{"formula": "double perovskite Ba2CaReO6", "sg": "I4/m", "xc": "r²SCAN", "volume [Å³ per atom]": 14.6, "experimental value": "volume = 14.56 Å³/atom (diffraction)"}
{"formula": "4H-germanium carbide", "xc": "PBEsol", "volume [Å³ per atom]": 11.9}
{"formula": "CsRb3Na2As2", "sg": "P3m1", "xc": "HSE06", "volume [Å³ per atom]": 37.8}
{"formula": "Sc4Mo4B3C3", "sg": "P-1", "xc": "PBEsol", "volume [Å³ per atom]": 13.2}